CoSiN2 (P63/mmc)
functional: PBEsol+DMFT
calculated band gap: 0.00 eV

InGa3P3As (R3m)
functional: HISS
calculated band gap: 1.58 eV

Ba3SrNb2O9 (P-3m1)
functional: evGW0@r2SCAN
calculated band gap: 4.89 eV

Ag3Tl2BiO6 (C2/m)
functional: r2SCAN+D4
calculated band gap: 1.40 eV

CrB-type SrSi (Cmcm)
functional: BEEF-vdW
calculated band gap: 0.00 eV

Zr4Ta4AgAu3 (I4mm)
functional: r2SCAN+D3(BJ)-ATM
calculated band gap: 0.00 eV

MgCdO2 (C2/c)
functional: DD-RSH-CAM
calculated band gap: 3.27 eV

anatase hafnium(IV) oxide
functional: r2SCANh
calculated band gap: 5.90 eV
experimental value: HfO2 (phase not stated): band gap = 5.6 eV

PdSnTe (F-43m)
functional: PBEsol+SOC
calculated band gap: 0.00 eV

Hf2TiTe6 (C2/m)
functional: SOGGA11
calculated band gap: 0.00 eV

Nd2W2O9 (P-1)
functional: MGGAC
calculated band gap: 3.03 eV

Bf-titanium monoboride
functional: HSEsol+SOC
calculated band gap: 0.00 eV
experimental value: TiB (Pnma): band gap = 0 eV (a metal, no gap)

InAl2N3 (P3m1)
functional: SCAN0
calculated band gap: 3.23 eV

gallium sesquiselenide (Imm2), constrained to the Ga2S3 lattice
functional: B3PW91
calculated band gap: 2.14 eV
experimental value: unstrained Ga2Se3 (β, Cc): band gap = 1.98 eV (300 K, electrical)

Cu3O (P-31m), at 12 gigapascals
functional: HISS
remark: doubtful
calculated band gap: 0.67 eV

LiVOsPb (F-43m)
functional: PBE0
calculated band gap: 1.39 eV

BaZrPb2O6 (P4mm)
functional: DFT (LDA)
calculated band gap: 0.47 eV

SrCa5O6 (C2/m), (001) in-plane biaxial strain of -0.5%
functional: DFT (r2SCAN)
calculated band gap: 4.09 eV

zinc monosulfide (P63mc)
functional: sX-LDA
calculated band gap: 3.10 eV
experimental value: ZnS (β, F-43m): band gap = 3.54 eV (300 K)

Ca6S5Se (C2/m)
functional: DFT (LDA)
calculated band gap: 2.08 eV

Al3AsSb2 (P3m1)
functional: DFT (LDA)
calculated band gap: 0.47 eV

wurtzite-stannite MgCu2SiS4, (001) in-plane biaxial strain of +1%
functional: DFT (r2SCAN)
calculated band gap: 2.15 eV
experimental value: unstrained MgCu2SiS4 (Pmn21): band gap = 3.2 eV (powder, UV/Vis/NIR diffuse reflectance)

CrRe3Fe2Al2 (Fmmm)
functional: hybrid DFT (HSE06)
calculated band gap: 0.00 eV

CdHg2Be2O5 (R3m)
functional: r2SCAN+rVV10
remark: doubtful: the gap is so narrow that the bands may be crossed or inverted
calculated band gap: 0.13 eV

YAgSn2S4 (P2/m), +1% uniaxial strain along [001]
functional: hybrid DFT (HSE06)
calculated band gap: 1.18 eV

Bi2S2Se (Immm)
functional: hybrid DFT (HSE06)
calculated band gap: 1.23 eV

CaB2S4 (Cccm)
functional: DFT (LDA)
calculated band gap: 1.98 eV

Au2HPS4 (P1), +3% biaxial strain in the (001) plane, other dimensions held
functional: DFT-PBEsol
calculated band gap: 1.77 eV

YInTe2 (Amm2)
functional: hybrid DFT (HSE06)
calculated band gap: 0.33 eV

K4PdP2S8 (P-1)
functional: hybrid DFT (HSE06)
calculated band gap: 2.92 eV

In2Al2NSb3 (R3m)
functional: hybrid DFT (HSE06)
calculated band gap: 0.00 eV

YNiB2 (Amm2)
functional: hybrid DFT (HSE06)
calculated band gap: 0.00 eV